DFT results

| Crystal | Symmetry | Case | Method | Remark | Result | lab value |
|---|---|---|---|---|---|---|
| GeTiO₃ | - | ultrathin sheet | DFT (LDA) | - | theoretical band gap 1.74 eV | - |
| monoclinic Zr₄CN₃ | C2/m, #12 | - | DFT-PBE | doubtful: it includes the strain energy of another functional's geometry | formation energy -1.74 eV per atom | - |
| tetragonal Fe₂LaSi₂(100) surface | I4/mmm, #139 | t_film = 6.1 Å | DFT (LDA) | doubtful | work function 4.13 eV | - |
| hexagonal MoTiTe₄ | P6̄m2, #187 | vanadium atom occupying a Ti lattice site, with 25% vanadium | rVV10 | - | lattice constant a 3.682 Å; lattice constant c 13.87 Å; mean distance from the doped site to its 6 nearest neighbours 2.757 Å; change in volume per atom -1.116 % | - |
| orthorhombic MgSiN2 | Pna21 | - | DFT-PBEsol | - | lattice constant a 5.277 Å; lattice constant b 6.470 Å; lattice constant c 4.994 Å | a = 5.271, b = 6.469, c = 4.984 Å (10 K, time-of-flight neutron powder diffraction, on the paper's own axes) |
| trigonal AlInCu₂O₄ | P3̄m1, #164 | Pb atom occupying an Al lattice site (Pb_Al), on 1 of 4 sublattice sites | DFT-PBEsol | - | theoretical gap between filled and empty levels 0.000 eV | - |
| rock-salt ZrN | Fm-3m | (110) surface, 13.0 Å film | DFT-PBE | - | work function 2.92 eV | ZrN (Fm-3m): work function 3.9 eV |
| SrSbSe2F | P4/nmm | sheet, 2 layers | PET-MAD-S 1.6+D3(BJ) (machine-learned potential) | - | cleavage energy 0.50 J/m² | - |
| rutile (titania) | - | neutral Ti vacancy defect (Vac_Ti), 24-atom simulation cell | r2SCAN+rVV10 | - | net spin moment of the cell 4 μB; largest spin moment on one atom 0.921 μB | - |
| rhombohedral ZnCd₅Se₆ | R3, #146 | neutral Cd vacancy defect (Vac_Cd) (site 3 of 3), 24-site supercell, all Δμ = 0 relative to the elemental phases | AM05 | doubtful: it includes the strain energy of another functional's geometry | formation energy 3.52 eV | - |
| cubic Sn₂Ir | Fm3̄m, #225 | - | PBE+rVV10L | - | formation energy -0.33 eV per atom | - |
| rhombohedral Pb₄S₃Se | R3̄m, #166 | P atom occupying a S lattice site (P_S) (site 2 of 2), on 1 of 12 sublattice sites | DFT-PBE | - | substitution energy 1.78 eV | - |
| orthorhombic SnAg₂BaSe₄ | I222, #23 | neutral Ba vacancy defect (Vac_Ba), 32-site supercell, all Δμ = 0 relative to the elemental phases | DFT-PBE | doubtful | formation energy 5.41 eV | - |
| orthorhombic PdTiSi₂(100) surface | Pmn2₁, #31 | t_film = 3.9 Å | optB88-vdW | - | work function 4.70 eV | - |
| tetragonal Ga₃As₂Sb(100) surface | I4̄m2, #119 | t_film = 8.2 Å | DFT-HSE06 | - | electron affinity 3.68 eV | - |
| trigonal ScGe₂SbS₅ | P3m1, #156 | ultrathin sheet, 2-layer slab | r2SCAN+rVV10 | - | cleavage energy 0.44 J/m² | - |